compound  space group  system  functional  remark  result  lab value
BaBiLi  P-6m2, No. 187  -  MACE-MPA-0 (machine-learned potential)  -  shear modulus (VRH average) 13.07 GPa; VRH Young's modulus 33.16 GPa; elastic constant C11 50.22 GPa; elastic constant C12 12.05 GPa; elastic constant C13 13.19 GPa; elastic constant C33 38.89 GPa  -
cubic F6Rb2Si  -  +0.5% uniaxial deformation along [001]  PET-OMAD-S (machine-learned potential)  -  strain energy 0.027 meV per atom; axial stress under uniaxial loading (tensile positive) 0.105 GPa  -
Cu2InAlO4  P-3m1  on the lattice of Cu2GaAlO4  r²SCAN  -  theoretical smallest valence-to-conduction band gap at the same k-point 2.131 eV  -
alpha-Si3Ta5  -  -  GGA-PBE  -  density of states within about 0.4 eV of the Fermi energy 0.353 states/eV per atom  -
GeS8Si2Sn  Imm2, No. 44  -  SevenNet-l3i5 (machine-learned potential)  -  formation enthalpy -0.19 eV/atom  -
CdNiPt2  C2/m, No. 12  under biaxial strain of -0.5% in the (010) plane  MACE-MPA-0 (machine-learned potential)  -  cell volume per atom 15.4 A^3/atom  -
Al2CdSe2Te2  C2, No. 5  under biaxial strain of +1.5% in the (001) plane  HSE06@PBE  -  theoretical smallest valence-to-conduction band gap at the same k-point 2.288 eV  -
Mg2Sb2O7  C2/m  -  r²SCAN  -  CBM effective mass 0.36 m0  -
CaH12O6Br2  P321  -  GGA-PBEsol  -  cell parameter a 8.002 Å; c 3.921 Å; volumetric mass density 2.353 g/cm3; average distance from each atom to its closest neighbor 1.183 Å; shortest center-to-vertex distance in the Ca coordination polyhedron 2.424 Å; first-shell Ca bond distance (max.) 2.561 Å  a = 8.164, c = 4.016 Å (diffraction), density = 2.3 g/cm³ (298 K)
BrCl2K3  Immm, No. 71  -  WC  -  formation enthalpy -2.07 eV/atom  -
Ba2FeTaO6  P4/mmm  -  r²SCAN  not the ground state  cell parameter a 4.025 Å; c 8.320 Å; volumetric mass density 7.483 g/cm3; average distance from each atom to its closest neighbor 2.148 Å; shortest center-to-vertex distance in the Ta coordination polyhedron 1.964 Å; first-shell Ta bond distance (max.) 2.013 Å  -
MoGe  P213  -  SevenNet-0 (machine-learned potential)  -  cell volume per atom 15.7 A^3/atom  -